We ran HSE on CdAgGaSe2S in P1 and found that its volume is 25.3 Å³/atom.
When AlIn3SbN3 in Pmm2, #25 is calculated with HSE, the volume is 17.8 Å³/atom.
We ran PET-OMAD-S (machine-learned potential) on InMgCa in P4/nmm, #129 and found that its volume is 27.1 Å³/atom.
We ran r2SCAN+D3(BJ) on Zr4TeSe3 in I4mm and found that its volume is 21.9 Å³/atom.
When V2HfSrO8 in C2/m, #12 is calculated with vdW-DF2, the volume is 16.3 Å³/atom.
We ran HISS on triclinic CaGe2O5 (biaxial ε∥ = +2%, (100) plane) and found that its volume is 11.6 Å³/atom. Experimentally, unstrained CaGe2O5 (P-1) has a volume of 11.35 Å³/atom (diffraction).
When Cu3AgNi in Imm2, #44 is calculated with EAM (force field), the volume is 13.2 Å³/atom.
We ran GFN1-xTB (tight binding) on Zr2Se in P6_3/mmc, #194 (remark: doubtful: it relaxed to a cell whose proportions differ from the given one's by over 8%) and found that its volume is 26.7 Å³/atom. Experimentally, Zr2Se (Pnnm) has a volume of 19.91 Å³/atom (diffraction).
We ran r²SCAN on ZrHf3Ge4Sb4 in I4mm, #107 (at a pressure of 4 GPa) and found that its volume is 20.1 Å³/atom.
We ran GGA-PBEsol on B3As2Sb in Imm2 and found that its volume is 15.0 Å³/atom.
When luzonite-type Ga3InN4 (+2% uniaxial deformation along [110]) is calculated with r²SCAN, the volume is 12.5 Å³/atom.
We ran MS0 on InLa7 in Fm-3m, #225 (+4.5% uniaxial deformation along [110]) and found that its volume is 33.9 Å³/atom.
We ran HSE on Mg2Hg2Se3Te in P-4m2, #115 (biaxial ε∥ = +0.8%, (100) plane) and found that its volume is 29.5 Å³/atom.
When Pt2NbTaS6Se2 in Cm, #8 (biaxial ε∥ = -4.5%, (001) plane) is calculated with rVV10, the volume is 19.2 Å³/atom.
When Ti5C2N3 in P-6m2 is calculated with HSE, the volume is 10.0 Å³/atom.
When Mg4RhCd in P4/mmm is calculated with HSE, the volume is 19.0 Å³/atom.
We ran PET-OMat-S (machine-learned potential) on LaGe2NbO8 in I-4m2, #119 and found that its volume is 13.1 Å³/atom.
We ran r²SCAN on antiperovskite Sr3SnO in Pm-3m and found that its volume is 27.3 Å³/atom.
We ran PET-OMAD-S (machine-learned potential) on Cu5AuGa2 in I4/mmm and found that its volume is 12.9 Å³/atom.
When GaAlBi2O6 in Cm, #8 is calculated with GGA-PBEsol, the volume is 12.4 Å³/atom.
We ran MS2 on Ru3Rh2Pt in P3m1 and found that its volume is 13.8 Å³/atom.
We ran HSE on Ga3AlSe6 in Cm, #8 and found that its volume is 28.4 Å³/atom.
We ran PET-MAD-S 1.6 (machine-learned potential) on GaKTe2 in I4/mcm, #140 and found that its volume is 32.3 Å³/atom.
When Cd2PbS3 in Imm2, #44 (+1.5% uniaxial deformation along [001]) is calculated with r²SCAN, the volume is 28.4 Å³/atom.